Simulation summary

With SevenNet-0 (machine-learned potential), we obtain for tetragonal Ba$_{2}$AuGaO$_{4}$ [#123] (remark: without LO-TO splitting) a highest phonon wavenumber at q = 0 (without LO–TO splitting) of 358 cm⁻¹.
With r²SCAN, we obtain for CaMnS2 [I41/amd] (remark: doubtful) a m$_{h}$* (harmonic average over directions) of 0.670 m₀.
Calculations on trigonal PbHgSSe [#156] with LDA yield a m$_{h}$* (harmonic average over directions) of 0.662 m₀.
With r2SCAN+D3(BJ)-ATM, we obtain for KF [Fm-3m] (-2% uniaxial strain along [001]) a total (electronic + ionic) dielectric constant of 5. When unstrained KF (NaCl type, Fm-3m) is measured, the static permittivity is 5.5 (infrared reflectivity oscillator fit).
With CHGNet 0.3.0 (machine-learned potential), we obtain for fergusonite LaNbO4 [C2/c] (-1.5% biaxial strain in the (001) plane) a V/N of 14 A^3/atom. Measurements on unstrained LaNbO4 (C2/c) find a volume of 13.95 Å³/atom (diffraction).
With PET-OMAD-S (machine-learned potential), we obtain for PtSSe [P1] (remark: doubtful: it includes the strain energy of another functional's geometry) a total energy with respect to the C2/m-ordered phase of 1.476 meV per atom.
With PBE+U, we obtain for K3Gd3AlAs4 [P63mc] a length of lattice vector a of 10.30 angstrom and a c lattice constant of 6.892 angstrom.
Calculations on orthorhombic RuNbO$_{4}$ [#65] (-2.4% biaxial strain in the (001) plane) with PBE yield a magnetic moment of 0.1 μ_B/atom.